Computed values

At the DFT (r2SCAN) level, rhombohedral CaIrCuZn in R3m shows a bulk modulus B of 73 GPa. According to DFT-PBEsol, orthorhombic Ti2NbNi in Cmmm (remark: doubtful: it relaxed to a cell whose proportions differ from the given one's by over 8%) has a density of states N(E) averaged over approximately EF ± 0.4 eV of 1.117 states/eV per atom and a highest zone-center phonon frequency of the computed cell of 262.4 cm⁻¹. According to DFT-PBEsol, trigonal LaHfNbO6 in P-31c (+0.5% biaxial strain parallel to (0001)) has a calculated lowest direct bandgap of 3.808 eV. At the hybrid DFT (HSE06) level, Mg2HfO4 in Fd-3m (at 4 GPa) shows a calculated lowest direct bandgap of 6.436 eV. At the PBEsol+DMFT level, trigonal WMo3S6Te2 in P3m1 shows a calculated Eg of 0.47 eV. According to HSE06+D3, hexagonal YFCl2 in P63/mmc (in the unit cell of YFBr2) has an average nearest-neighbor distance of 2.577 Å and a ⟨d⟩ from the Cl site to its 6 NNs of 2.869 Å. At the r²SCAN+rVV10 level, tetragonal Y6Co4NiPd in I4/mmm (+1.2% [100] uniaxial strain) shows a density of states N(E) averaged over approximately EF ± 0.4 eV of 0.463 states/eV per atom, a spin polarisation in the vicinity of the Fermi level of 20.33 % and a largest local magnetic moment (spin contribution) of 1.371 μ_B. According to r²SCAN+SOC, rhombohedral YTiN2 in R-3m has a density of states N(E) averaged over approximately EF ± 0.2 eV of 0.324 states/eV per atom and a mean Fermi velocity ⟨vF⟩ of 5.823 10⁵ m/s. According to r²SCAN-L, BaAuO2 in C2/m has a calculated Eg of 1.31 eV. According to AM05, Ca2OBrI in C2/m has a calculated Eg of 3.94 eV. According to CHGNet 0.3.0 (machine-learned potential), cubic Ba2FeAgO6 in Fm-3m (remark: not the ground state) has a mean atomic volume of 13.8 A^3/atom. At the MACE-MPA-0 (machine-learned potential) level, rock-salt InN shows a mean atomic volume of 12.9 A^3/atom. When InN (P63mc) is measured, the volume is 15.39 Å³/atom (diffraction). At the DFT-PBEsol level, monoclinic Li2PtO3 in C2/m (+0.75% [100] uniaxial strain) shows a mean atomic volume of 9.3 A^3/atom. According to hybrid DFT (HSE06), rhombohedral InGa5B2Sb8 in R3m (uniaxially strained by -3% along [11-20], zero transverse strain) has a ΔE vs. the undeformed cell of 7.988 meV per atom and a uniaxial tensile stress (negative in compression) of -3.351 GPa. According to DFT (r2SCAN), K2H6GeO6 in R-3 has a mean atomic volume of 9.7 A^3/atom. At the DFT (r2SCAN) level, tetragonal LuTiSn in P4/nmm shows a formation enthalpy of -0.57 eV/atom. According to optPBE-vdW, hexagonal ordered BCl1.5I1.5 in P-6 (under 1.5 GPa) has a lowest zone-centre optic mode frequency (negative when imaginary) of 41.01 cm⁻¹. At the HISS level, trigonal CaInAlGe2 in P3m1 (in the unit cell of SrInAlGe2) shows a density of states N(E) averaged over approximately EF ± 0.2 eV of 0.032 states/eV per atom. At the DFT-PBEsol level, hexagonal NbCd2 in P6/mmm shows a bulk modulus B of 119 GPa. According to hybrid DFT (HSE06), LaRuP in P4/nmm has a density of states N(E) averaged over approximately EF ± 0.2 eV of 0.235 states/eV per atom. According to EV93, YAgTe2 in P-3m1 has a hole effective mass mh* harmonically averaged over directions of 0.259 m_0. According to DFT-PBEsol, orthorhombic Zr2Fe2Al in Immm (+3% [100] uniaxial strain) (remark: without LO-TO splitting) has a highest-frequency Γ mode without LO–TO splitting of 331 cm⁻¹. According to r²SCAN+rVV10, monoclinic ZrMoSe4 in C2/m has a mean atomic volume of 23.6 A^3/atom. At the DFT (r2SCAN) level, orthorhombic ordered Sn0.25Si0.75 in Cmcm (-2% biaxial strain parallel to (001)) shows a longest Sn–X distance (X = first-shell neighbor) of 2.650 Å and a lattice strain Δd/d0 of the (001) planes of 1.516 %. At the MACE-MPA-0 (machine-learned potential) level, perovskite GdScO3 (remark: without LO-TO splitting) shows a highest-frequency Γ mode without LO–TO splitting of 629 cm⁻¹. Experimentally, GdScO3 (Pnma) has a highest zone-centre phonon of 669 cm⁻¹ (single crystal, polarized Raman scattering at room temperature). According to PET-OMAD-S (machine-learned potential), trigonal Zr2VC2N in P-3m1 (remark: without LO-TO splitting) has a highest-frequency Γ mode without LO–TO splitting of 666 cm⁻¹. At the rVV10 level, monoclinic ordered Zr0.5Ti0.5Te2 in P2/m (-1% [001] uniaxial strain) shows a lowest zone-centre optic mode frequency (negative when imaginary) of 68.94 cm⁻¹. According to Hartree-Fock+SOC, orthorhombic Rb2CuAuC4 in Pmmm (under 0.5 GPa) has a lowest zone-centre optic mode frequency (negative when imaginary) of 28.10 cm⁻¹. At the DFT (r2SCAN) level, V3Li in Cmmm shows a mean atomic volume of 13.9 A^3/atom. At the PET-OMAD-S (machine-learned potential) level, tetragonal VAgZn2 in P4/mmm shows an isotropic shear modulus μ (Hill approximation) of 41.28 GPa, an E_Hill of 111.7 GPa, a stiffness matrix element C11 of 214.4 GPa, a stiffness matrix element C12 of 69.33 GPa, a stiffness matrix element C13 of 111.2 GPa and a stiffness matrix element C33 of 140.2 GPa. According to DFT (r2SCAN), hexagonal BaNiGa in P-6m2 has a density of states N(E) averaged over approximately EF ± 0.2 eV of 0.988 states/eV per atom, a mean Fermi velocity ⟨vF⟩ of 3.395 10⁵ m/s, an unscreened plasma energy averaged over polarisation directions of 4.125 eV, a free-carrier plasma energy in the ab plane of 4.666 eV, a bare c-axis plasma frequency ωp,c of 2.736 eV and a ⟨ρλ⟩ (orientational average) of 12.05 10⁻¹⁶ Ω m². At the PBE0 level, monoclinic Cs2Ga2As2O in C2/m (shear strain of +4.5% between the [100] and [010] directions) shows a calculated Eg of 2.32 eV.